According to WC, TaPd<sub>5</sub> [No. 65] has a density of states within about 0.2 eV of the Fermi energy of 0.527 states/eV per atom. According to rVV10, W<sub>2</sub>V<sub>2</sub>SSe<sub>7</sub> [P3m1, trigonal] has a bulk modulus B of 48 GPa. At the SCAN0 level, Y<sub>2</sub>O<sub>2</sub>Te [No. 139] ([100] axis strained uniaxially by -0.8%) shows a computed E<sub>gap</sub> of 2.5 eV. At the DFT (PBEsol) level, GaNbO4 [I-4] shows a mean atomic volume of 25 Å³ per atom. Experimentally, GaNbO4 (C2) has a volume of 12.59 Å³/atom (diffraction). According to rVV10, GeSSe [No. 11] has a bulk modulus B of 38 GPa. At the PET-OMat-S (machine-learned potential) level, ordered Sn<sub>0.125</sub>Si<sub>0.875</sub> [No. 8] shows a lowest zone-centre optic mode frequency (negative when imaginary) of 70.14 1/cm. At the MACE-MPA-0 (machine-learned potential) level, Zr<sub>2</sub>CoAl<sub>8</sub> [No. 123] shows a lowest zone-centre optic mode frequency (negative when imaginary) of 115.5 1/cm. According to DFT (PBEsol), ordered Cd<sub>0.25</sub>Hg<sub>0.75</sub>S<sub>0.75</sub>Se<sub>0.25</sub> [No. 160] has a bulk modulus B of 58 GPa. At the DFT (PBEsol) level, half-Heusler LiZnAs [F-43m] (at 3 GPa) (remark: doubtful) shows a static k value of 16. Experiment gives LiZnAs (zincblende, F-43m) at ambient pressure a static permittivity of 10. At the DFT (PBEsol) level, Au<sub>2</sub>Cu<sub>3</sub>AgIn<sub>2</sub> [No. 21] shows a lowest zone-centre optic mode frequency (negative when imaginary) of 43.65 1/cm. According to DFT (r2SCAN), VMn<sub>2</sub> [No. 139] has a mean atomic volume of 11 Å³ per atom. According to PET-OMAD-S (machine-learned potential), La<sub>2</sub>InSi<sub>2</sub> [No. 71] has a mean atomic volume of 24 Å³ per atom. According to DFT (r2SCAN), Hf<sub>2</sub>GaBi<sub>3</sub> [No. 115] (-1.5% (001) biaxial strain) has a cell parameter a of 3.986 Å, a lattice parameter c of 8.910 Å, a ρ<sub>calc</sub> of 12.36 g/cm3, an average distance from each atom to its closest neighbor of 2.958 Å, a d<sub>min</sub>(Ga–first shell) of 2.819 Å and a maximum first-shell Ga–neighbour separation r<sub>max</sub> of 3.035 Å. At the r2SCAN+SOC level, ordered Ba<sub>1.5</sub>Sr<sub>0.5</sub>Zn<sub>0.5</sub>Cd<sub>0.5</sub> [No. 38] shows a formation enthalpy of -0.2 eV atom⁻¹. At the DD-r2SCANH level, Ga2O3 [Pbcn] shows a computed E<sub>gap</sub> of 5.5 eV. Experiment gives Ga2O3 (β, C2/m) a band gap of 4.85 eV (approximate). According to DFT (PBEsol), InAl<sub>2</sub>P<sub>2</sub>As [No. 156] (+4.5% (10-10) biaxial strain) has a lowest zone-centre optic mode frequency (negative when imaginary) of 57.59 1/cm, a directionally averaged lattice thermal conductivity κ<sub>L</sub> at 300 K of 16.55 W m⁻¹ K⁻¹, a κ<sub>L</sub> perpendicular to c at 300 K of 19.86 W m⁻¹ K⁻¹, a c-axis component of the lattice thermal conductivity tensor at 300 K of 9.955 W m⁻¹ K⁻¹ and an isotropic average of the lattice thermal conductivity tensor at 300 K in the absence of isotopic disorder of 16.57 W m⁻¹ K⁻¹.